HSE12s predicts that WZrS2Se2 (#156) (under biaxial strain of +1.6% in the (0001) plane) has a theoretical band gap of 0.0 eV.
HISS gives Ba2CrNbO6 (#225) (remark: not the ground state) a theoretical band gap of 4.6 eV.
GGA-PBEsol predicts that Ni5Sn (#155) has a theoretical band gap of 0.0 eV.
As measured, GeO2 (rutile, P42/mnm) has a band gap of 4.68 eV (10 K, optical absorption). DD-RSH-CAM+SOC gives GeO2 (#36) a theoretical band gap of 7.2 eV.
When SrTa2O6 (Pnma) is measured, the band gap is 4.4 eV (powder, diffuse-reflection absorption spectroscopy). LDA gives SrTa2O6 (#123) a theoretical band gap of 2.1 eV.
r2SCAN-L predicts that SnGe3C2 (#156) (at 2.5 gigapascals) has a theoretical band gap of 0.0 eV.
revTPSS predicts that InAl2BN4 (#111) (+3.6% axial strain in the [001] direction) has a theoretical band gap of 2.1 eV.
HSE predicts that HgZnSSe (#8) has a theoretical band gap of 1.1 eV.
HSE gives Rb3K3OS2 (#42) a theoretical band gap of 2.4 eV.
r2SCAN+D3(BJ) gives Al6P2AsSb3 (#156) (lattice fixed to that of Ga6P2AsSb3) a theoretical band gap of 0.6 eV.
Measurements on unstrained Nb3Au (Pm-3n) find a band gap of 0 eV (a metal, no gap). HISS predicts that Nb3Au (#223) (under biaxial strain of +1.5% in the (111) plane) has a theoretical band gap of 0.0 eV.
HSE gives CuIn2SbSe2 (#119) a theoretical band gap of 0.3 eV.
HSE predicts that NbOsAs (F-43m) (on the lattice of NbOsSb) has a theoretical band gap of 0.7 eV.
HISS predicts that In6P3AsSb2 (P3m1) (-1.5% uniaxial strain along [1-100]) has a theoretical band gap of 0.3 eV.
GW (G₀W₀@HSE06) gives Ca2Ta2O7 (#12) a theoretical band gap of 7.1 eV.
LDA gives AlPt2Ga (#139) a theoretical band gap of 0.0 eV.